| crystal | space group | system | functional | result | expt. |
|---|---|---|---|---|---|
| Cs4Fe2O3Te2 | P-3m1 | - | HSE06 hybrid DFT | maximum on-site magnetic moment 3.62 μ_B; saturation magnetisation μ_0M_s 0.00 T; lowest energy among non-FM spin configurations, referenced to FM -319 meV per magnetic atom | - |
| monoclinic HfTiN2Cl2 | P2/m, no. 10 | - | r2SCAN+rVV10 | magnetization M 0.0 μB/atom | - |
| CaRe2O6 | Pmc21 | - | r2SCAN meta-GGA | crystallographic density D_x 7.63 g/cm³; energy above the lowest-energy combination of other phases 31 meV/atom; atomization energy per atom 5.89 eV per atom; D(E_F) 0.41 per eV per atom | - |
| tetragonal MgBeH4 | I4_1/amd, no. 141 | - | r2SCAN meta-GGA | computed smallest valence-to-conduction band separation at the same k-point 5.23 eV | - |
| tetragonal Na2FeHfS4 | I-4, no. 82 | - | r2SCAN meta-GGA | atomic volume 25 Å³ per atom | - |
| Mn2VSn | Fm-3m | - | DFT (PBEsol) | formation enthalpy 0.0 eV per atom | - |
| monoclinic ordered Bi2Te1.25S1.75 | Pm, no. 6 | - | DFT (PBE) | atomic volume 32 Å³ per atom | - |
| NaCuS | Pnma | - | HSE06 hybrid DFT | formation enthalpy -0.8 eV per atom | - |
| monoclinic LuCu5S4 | P2/c, no. 13 | - | DFT (PBE) | computed band gap 1.1 eV | - |
| tetragonal Y2PuRu | P4/mmm, no. 123 | - | DFT (PBE) | computed band gap 0.0 eV | - |
| Ca4SnSBr2 | Cccm | - | r2SCAN+rVV10 | crystallographic density D_x 3.46 g/cm³; energy above the lowest-energy combination of other phases 82 meV/atom; atomization energy per atom 3.99 eV per atom | - |
| tetragonal GdAu2Si2 | I4/mmm, no. 139 | - | r2SCAN meta-GGA | crystallographic density D_x 10.88 g/cm³; energy above the lowest-energy combination of other phases -26 meV/atom; atomization energy per atom 4.64 eV per atom; D(E_F) 0.23 per eV per atom | - |
| LiVRh2 | Fm-3m | - | r2SCAN meta-GGA | crystallographic density D_x 8.69 g/cm³; energy above the lowest-energy combination of other phases -93 meV/atom; atomization energy per atom 4.74 eV per atom; D(E_F) 0.13 per eV per atom | - |
| trigonal Cs2TeF6 | P-3m1, no. 164 | - | DFT (PBE) | formation enthalpy -2.5 eV per atom | - |
| ZrCo | Cmcm | (010) surface | r2SCAN meta-GGA | workfunction 3.8 eV | - |
| orthorhombic CaMgAg | Pnma, no. 62 | - | r2SCAN meta-GGA | crystallographic density D_x 3.84 g/cm³; atomization energy per atom 2.49 eV per atom; D(E_F) 0.50 per eV per atom | - |
| hexagonal NaBeP | P-6m2, no. 187 | - | r2SCAN meta-GGA | crystallographic density D_x 2.01 g/cm³; energy above the lowest-energy combination of other phases 22 meV/atom; atomization energy per atom 3.32 eV per atom | - |
| Na4AuSb2 | R-3m | - | r2SCAN meta-GGA | crystallographic density D_x 4.06 g/cm³; energy above the lowest-energy combination of other phases 75 meV/atom; atomization energy per atom 2.30 eV per atom; D(E_F) 0.43 per eV per atom | - |
| Ti2N2ICl | P2/c | - | r2SCAN+rVV10 | compression modulus 42 GPa | - |
| CrV2O7 | C2 | - | r2SCAN meta-GGA | maximum on-site magnetic moment 1.61 μ_B; saturation magnetisation μ_0M_s 0.18 T; magnitude of the spin polarisation P at the Fermi energy 100 %; lowest energy among non-FM spin configurations, referenced to FM 10 meV per magnetic atom | - |
| Cs2RbCl3 | P-3m1 | - | an optimally tuned hybrid with spin-orbit coupling | computed band gap 8.6 eV | - |
| orthorhombic BaY2NiO5 | Immm, no. 71 | - | r2SCAN meta-GGA | atomic volume 14 Å³ per atom | volume 13.65 Å³/atom (diffraction) |
| orthorhombic CsKSr2F6 | Pmc2_1, no. 26 | - | the learned potential PET-MAD (at r2SCAN's structures) | formation energy predicted by a machine-learning potential -3.682 eV per atom; energy above the mixture or the other candidate (machine-learning potential) 47 meV/atom; pressure predicted by a machine-learning interatomic potential for the DFT-relaxed cell 0.1 GPa | - |
| Co2O(PO4) | C2/c | - | r2SCAN+U | compression modulus 155 GPa | - |